Computed values

The (11-20) surface plane of trigonal WTaN2 in P3m1 (9.1 Å slab) was studied in GGA-PBE, where its E_vac − EF equals 3.98 eV. The (010) surface plane of orthorhombic Al2Y2GeSi in Amm2 (4.0 Å slab) was studied in GGA-PBE, where its E_vac − EF equals 3.31 eV. Within PBE+SOC, the (0001) surface plane of rhombohedral Sn2Li5 in R-3m (19.8 Å slab) is found to have an E_vac − EF of 3.53 eV. Within LDA, a sheet of ZrSnS2Se2 in Pm (2 layers) (remark: doubtful) is found to have an E_vac − EF of 6.28 eV. Within GGA-PBE, the (110) surface plane of orthorhombic NiCoSi2 in Pmm2 (4.4 Å slab) is found to have an E_vac − EF of 4.91 eV. Within GGA-PBEsol, the (001) surface plane of C49 TiSi2 (3.6 Å slab) is found to have an E_vac − EF of 4.37 eV. When TiSi2 (Fddd) is measured, the work function is 3.95 eV. A thin film exposing the (110) face of TiO2 (around 10 angstroms thick, outermost oxygen swapped out for sulfur) was studied in LDA, where its E_vac − EF equals 6.03 eV. Within GGA-PBE, the (100) surface plane of tetragonal Hg2Sr3 in P4/mbm (4.6 Å slab) is found to have an E_vac − EF of 2.72 eV. Within GGA-PBEsol, the (10-10) surface plane of hexagonal PdBi in P63/mmc (11.1 Å slab) is found to have an E_vac − EF of 4.29 eV. Within TPSS, the (001) surface plane of FeSi-type RuGe (4.9 Å slab) is found to have an E_vac − EF of 4.66 eV. The (11-20) surface plane of hexagonal WHfN2 in P-6m2 (5.5 Å slab) was studied in LDA, where its E_vac − EF equals 3.79 eV. The (010) surface plane of monoclinic ZrHfN2 in C2/m (8.1 Å slab) was studied in PW91, where its E_vac − EF equals 2.79 eV. The (001) surface of B20 NiSi in P213 (8.9 Å film) was studied in vdW-DF-C09, where its E_vac − EF equals 4.75 eV. Measurements on NiSi (Pnma) find a work function of 4.84 eV. Within GGA-PBE, the (10-10) surface of MoRe in R-3m (6.4 Å film) is found to have an E_vac − EF of 4.42 eV. The (110) surface plane of rock-salt NbC in Fm-3m (11.0 Å slab) was studied in GGA-PBE, where its E_vac − EF equals 3.85 eV. When NbC (Fm-3m) is measured, the work function is 4.02 eV (298 K). The (100) surface plane of orthorhombic TiWO4 in Pmma (5.9 Å slab) was studied in GGA-PBEsol, where its E_vac − EF equals 3.99 eV. The (111) surface plane of cubic TmMg3 in Pm-3m (5.4 Å slab) was studied in GGA-PBEsol, where its E_vac − EF equals 3.56 eV. Within GGA-PBEsol, the (11-20) surface plane of trigonal Al3NiPt in P3m1 (6.2 Å slab) is found to have an E_vac − EF of 4.71 eV. Within r2SCAN+rVV10, a sheet of WSeTe in P63mc (4 layers) (remark: doubtful) is found to have an E_vac − EF of 3.23 eV. The (11-20) surface plane of trigonal NiCoAs2 in P-3m1 (5.4 Å slab) was studied in r²SCAN, where its E_vac − EF equals 5.03 eV. Within GGA-PBE, the (010) surface of HfTiSi2 in Pmc21 (5.1 Å film) is found to have an E_vac − EF of 4.13 eV. A nanosheet of TaBiSe4 was studied in rev-vdW-DF2, where its E_vac − EF equals 5.66 eV. A nanosheet of monoclinic SnVS4 in C2/m (2 monolayers) was studied in LDA (remark: doubtful: the cells may differ in a second way, such as a distortion that only some of them made, so their differences needn't come from the stated change), where its E_vac − EF equals 6.22 eV. Within GGA-PBEsol, the (11-20) surface plane of AlB2-type ScB2 (10.9 Å slab) is found to have an E_vac − EF of 3.75 eV. Experiment gives the (11-20) surface of ScB2 (P6/mmm) a work function of 5 eV (single crystal, (11-20) face, synchrotron X-ray photoemission). Within GGA-PBE, the (010) surface of Nb2AsP in Pc (9.6 Å film) is found to have an E_vac − EF of 3.97 eV. Within GGA-PBE, a thin film exposing the (010) face of ZrSi (with a thickness of about 8 Å) is found to have an E_vac − EF of 3.53 eV. The (0001) surface of hcp Sc in P63/mmc (10.2 Å film) was studied in GGA-PBEsol, where its E_vac − EF equals 3.55 eV. Experiment gives Sc (P63/mmc) a work function of 3.5 eV. The (110) surface plane of cubic Au in Fm-3m (13.0 Å slab) was studied in r2SCAN+SOC, where its E_vac − EF equals 4.97 eV. In the lab, it shows a work function of 5.16 eV (single crystal, (110) face, recommended from several methods). The (001) surface plane of orthorhombic In2PtSr in Cmcm (8.0 Å slab) was studied in GGA-PBE, where its E_vac − EF equals 3.64 eV. The (001) surface of RhGe in Pnma (13.0 Å film) was studied in rev-vdW-DF2, where its E_vac − EF equals 4.71 eV. The (010) surface plane of orthorhombic Si3CSn2 in Imm2 (5.9 Å slab) was studied in rSCAN, where its E_vac − EF equals 4.87 eV. The (010) surface plane of β-WP2 (16.7 Å slab) was studied in GGA-PBEsol, where its E_vac − EF equals 4.96 eV.